First-principles data

Mg3FeO4 in P21/m / HSE06 / calculated minimum direct energy gap 2.89 eV
inverse trirutile Mn₂TeO₆ in P4₂/mnm, No. 136 / HSE06 / calculated minimum direct energy gap 2.51 eV / calculated electronic band gap Eg with SOC included 2.50 eV
KNi(N₂HS₂)(CN)₂ in P2₁/c, No. 14 / r²SCAN+rVV10 / calculated minimum direct energy gap 1.65 eV
V₂SrO₆ in C2/m, No. 12 / HSE06 / calculated minimum direct energy gap 4.16 eV / calculated electronic band gap Eg with SOC included 4.00 eV
MoSrO₄ in C2/m, No. 12 / r2SCAN / calculated minimum direct energy gap 4.55 eV
NpPaTl₂O₆ in I4/mmm, No. 139 / r2SCAN / calculated minimum direct energy gap 1.13 eV / calculated electronic band gap Eg with SOC included 1.01 eV
MgV₂P₂O₁₀H₂ in P1̄, No. 2 / HSE06 / calculated minimum direct energy gap 3.29 eV
Ru₃Nb₂Si₂ in R3m, No. 160 / GW (G0W0@HSE06) / calculated minimum direct energy gap 0.90 eV / Z factor at the valence band edge 0.78 / Z(CBM) 0.78 / calculated electronic band gap Eg with SOC included 0.38 eV / calculated smallest same-k valence-to-conduction gap with SOC 0.90 eV
K₃NdP₂O₈ in P2₁/m, No. 11 / r2SCAN (remark: 4f levels left out) / calculated minimum direct energy gap 5.67 eV
chalcopyrite MgSiN₂ in I4̄2d, No. 122 / HSE06 / calculated minimum direct energy gap 4.96 eV / calculated electronic band gap Eg with SOC included 4.74 eV; vs measured: MgSiN2 (Pna21): smallest direct gap 6.35 eV (film, optical transmittance); MgSiN2 (wurtzite-type superstructure, orthorhombic, Pna21): band gap 5.6 eV (powder, X-ray absorption and emission spectroscopy)
C₅H₄N₂O₅Sr in P2₁/c, No. 14 / HSE06 / calculated minimum direct energy gap 4.79 eV / calculated electronic band gap Eg with SOC included 4.75 eV
K₂GePoO₆ in R3, No. 146 / HSE06 / calculated minimum direct energy gap 3.03 eV / calculated electronic band gap Eg with SOC included 2.94 eV / calculated smallest same-k valence-to-conduction gap with SOC 3.05 eV
WCa₂Na₂O₆ in C2/m, No. 12 / r2SCAN / calculated minimum direct energy gap 3.96 eV / calculated electronic band gap Eg with SOC included 3.84 eV
SnCdCaF₆ in P312, No. 149 / HSE06 / calculated minimum direct energy gap 4.54 eV / calculated electronic band gap Eg with SOC included 4.37 eV / calculated smallest same-k valence-to-conduction gap with SOC 4.52 eV
GaAsO₄ in C222₁, No. 20 / HSE06 / calculated minimum direct energy gap 5.44 eV / calculated electronic band gap Eg with SOC included 5.44 eV
Na₂K₃RbBr₆ in C2/m, No. 12 / HSE06 / calculated minimum direct energy gap 5.45 eV / calculated electronic band gap Eg with SOC included 5.28 eV / calculated smallest same-k valence-to-conduction gap with SOC 5.28 eV
monoclinic K₃FeC₆N₆ / HSE06 / calculated minimum direct energy gap 3.12 eV
SrSn4Se6 in P1 / HSE06 / calculated minimum direct energy gap 1.60 eV / calculated electronic band gap Eg with SOC included 1.35 eV / calculated smallest same-k valence-to-conduction gap with SOC 1.56 eV
Ca₃C₃Br₂ in Cmcm, No. 63 / HSE06 / calculated minimum direct energy gap 2.05 eV / calculated electronic band gap Eg with SOC included 1.97 eV
CdK₃Rb₃Br₈ in R3̄m, No. 166 / HSE06 / calculated minimum direct energy gap 4.66 eV / calculated electronic band gap Eg with SOC included 4.55 eV
CrF₃ in Fd3̄m, No. 227 / HSE06 / calculated minimum direct energy gap 5.23 eV
Cs₂AgCmI₆ in Fm3̄m, No. 225 / r²SCAN+rVV10 / calculated minimum direct energy gap 2.45 eV
MoO₅S in P1̄, No. 2 / HSE06 / calculated minimum direct energy gap 1.80 eV
SrAgCu2F8 in I-4 / HSE06 / calculated minimum direct energy gap 0.24 eV
MnTlBr₆ in C2/m, No. 12 / HSE06 / calculated minimum direct energy gap 1.26 eV / calculated electronic band gap Eg with SOC included 1.06 eV
KCuP3O9 in P1 / HSE06 / calculated minimum direct energy gap 4.35 eV
VWO4 in P-1 / HSE06 / calculated minimum direct energy gap 1.27 eV
C₂H₆ClN₅ in P2₁2₁2₁, No. 19 / HSE06 / calculated minimum direct energy gap 5.78 eV / calculated electronic band gap Eg with SOC included 5.73 eV
TlZnSO₄Cl in P2₁/c, No. 14 / HSE06 / calculated minimum direct energy gap 5.71 eV / calculated electronic band gap Eg with SOC included 5.49 eV / calculated smallest same-k valence-to-conduction gap with SOC 5.49 eV
Fe₂Zn₃O₇ in Cmc2₁, No. 36 / HSE06 / calculated minimum direct energy gap 1.60 eV
NbHBr₆ in P1̄, No. 2 / HSE06 / calculated minimum direct energy gap 2.27 eV / calculated electronic band gap Eg with SOC included 2.15 eV
CrInSe₃ in Pnma, No. 62 / HSE06 / calculated minimum direct energy gap 1.94 eV